Within PET-OMat-S (machine-learned potential), hexagonal ordered BaCuP₀.₅Sb₀.₅ (space group P6̄m2) (biaxial ε_∥ = +1%, (0001) plane) is found to have a strain energy of 1.639 meV atom⁻¹ and a mean biaxial stress (tension positive) of 0.968 GPa.
MoReSn2S8 (space group P3m1) was studied in PBE+D3(BJ), where its volume per atom equals 19.6 Å³/atom.
rhombohedral ordered Hf₀.₆Zr₀.₄N (space group R3̄m) was studied in DFT (PBE), where its ΔH_f equals -1.69 eV/atom.
cubic LaAlO3 (space group Pm-3m) (-1.2% biaxial strain in the (111) plane) was studied in rSCAN, where its hole effective mass (harmonic mean over directions) equals 0.910 m₀.
C49 HfSi2 (space group Cmcm) was studied in DFT (PBEsol), where its D(E) averaged from about 0.2 eV below to about 0.2 eV above E_F equals 0.226 states/eV per atom.
hexagonal Rb₄CuPBr₃ (space group P6̄m2) was studied in RPBE, where its computed bandgap equals 0.00 eV.
hexagonal La₂O₃ (space group P3̄m1) was studied in PBE+D3(BJ), where its frequency of the lowest Γ-point optical mode (negative values denote imaginary frequencies) equals 109.2 cm⁻¹.
rhombohedral PdNi (space group R3̄m) was studied in SevenNet-0 (machine-learned potential), where its ΔH_f equals 0.07 eV/atom.
Within DFT-LDA, hexagonal FeTe (space group P63/mmc) (started as P63/mmc) is found to have a computed bandgap of 0.00 eV.
Within DFT (PBE), trigonal ordered Ga₀.₅Al₂.₅N₂As (space group P3m1) (biaxial ε_∥ = +3%, (0001) plane) is found to have an out-of-plane strain ε_⊥ for the (0001) orientation of -1.986 %.
Within DFT (PBEsol), monoclinic CoRu₃Ge₂Si₂ (space group Pm) is found to have a D(E) averaged from about 0.2 eV below to about 0.2 eV above E_F of 0.670 states/eV per atom, a DOS spin polarization near E_F of -5.53 % and a maximum site-projected spin moment of 0.494 μ_B.
In the lab, InSb (F-43m) shows a bulk modulus of 47.3 GPa. wurtzite InSb was studied in DFT (r2SCAN), where its bulk modulus B equals 43 GPa.